Calculated properties

With r2SCAN+rVV10, we obtain for LuYO2(O2) (#156) a magnetic moment of 0.00 μB/atom. Calculations on the (10-2) surface plane of Y2IrO6 (#14) with DFT-r2SCAN yield a surface energy of 0.75 J/m2. Calculations on CoSbTe (#10) with r2SCAN+rVV10 yield a magnetic moment of 0.07 μB/atom. Calculations on La2Ni3 (#64) with DFT-r2SCAN yield a volume of 18.9 Å³/atom. Measurements on La2Ni3 (Cmce) find a volume of 19.68 Å³/atom (diffraction).